| Compound | Theory | Result | experimental value |
|---|---|---|---|
| buetschliite (C2CaK2O6) | HSE06 hybrid DFT | formation energy -2.08 eV/atom | - |
| chalcanthite (CuSO4·5H2O) | PBE0 | volume 8.8 Å³/atom | volume 8.72 Å³/atom (diffraction) |